First-principles data

Q: What does hybrid DFT (HSE06) give for HfZrO2S2 (P4mm)?
A: The ΔH_f is -2.66 eV per atom.

Q: What does DFT (r2SCAN) give for Ag2ZnTiSe4 (No. 121)?
A: The ρ_calc is 5.34 g/cm^3, the energy relative to competing phases is 76 meV/atom and the atomisation energy per atom is 3.42 eV per atom.

Task: estimate the r²SCAN+rVV10 result for an AgHg2AlTe4(001) slab (No. 121).
Answer: IP 5.34 eV

Task: estimate the DFT (r2SCAN) result for Li13Cr3Mn2Si10HF10 (No. 99).
Answer: ΔH_f -1.71 eV per atom

Task: estimate the DFT (r2SCAN) result for beta-dicalcium silicate.
Answer: bulk elastic modulus 109 GPa
Measurements on it find a bulk modulus of 103 GPa (powder).

Q: What does DFT (r2SCAN) give for GeO2 (I41/amd) (temperature: 300, grain: 20)?
A: The c-axis κ_lat at 300 K from first-principles Boltzmann transport (r²SCAN) is 33.14 W/m-K.
Measurements on GeO2 (P42/mnm) find a thermal conductivity of 52.9 W/(m K) (film, 1100 nm, along c, 300 K, time-domain thermoreflectance).

Task: estimate the hybrid DFT (HSE06) result for InCrS3 (R-3).
Answer: theoretical lowest direct bandgap 2.24 eV and theoretical E_g (with SOC) 2.18 eV

Task: estimate the DFT (r2SCAN) result for LiNi2Si (No. 225).
Answer: ρ_calc 6.13 g/cm^3, energy relative to competing phases -47 meV/atom, atomisation energy per atom 4.37 eV per atom and Fermi-level density of states 0.54 per eV per atom

Task: estimate the r²SCAN+U result for Mn2PtO6 (No. 60).
Answer: site magnetic moment (max.) 2.57 μ_B, saturation magnetic polarisation J_s 0.00 T and min(E_non-FM) − E_FM -9 meV per magnetic atom

Q: What does the Bethe-Salpeter equation (on r²SCAN's bands) give for NH4Na2Tl3Be2InAlF14 (P1)?
A: The BSE binding energy of the lowest singlet exciton is 1.056 eV, the singlet–triplet energy gap ΔE_ST is 1254.5 meV, the f_osc (first bright exciton, optimal polarization) is 2.7 per nm³, the total oscillator strength f_tot of the first bright exciton is 0.91 per nm³, the E(first non-dark singlet) − E(S_1) is 0.000 meV and the energy of the first bright exciton relative to the lowest singlet exciton is 0.000 meV.

Task: estimate the DFT (r2SCAN) result for the (100) surface of TlTaO3 (Fd-3m).
Answer: specific surface energy 1.12 J m-2

Task: estimate the DFT (r2SCAN) result for DyAuAl (Pnma).
Answer: r2SCAN electron-phonon resistivity at 300 K in the lowest-resistivity direction 27.50 μΩ cm, resistivity anisotropy ρ_max/ρ_min (r2SCAN) 2.59, phonon-limited electrical resistivity at 77 K from the Ziman formula 8.27 μΩ cm, r2SCAN relative temperature coefficient of the electron-phonon resistivity, d(ln ρ)/dT, at 300 K 0.354 % per K, Drude relaxation time at 300 K (r2SCAN) 8.7 fs and r2SCAN plasma frequency 3.57 eV